DFT results

Compound, Symmetry, Theory, V/N [Å³ per atom], lab value
D019 MoRh3, P63/mmc, r2SCAN meta-GGA, 14.0, volume 14.02 Å³/atom (diffraction)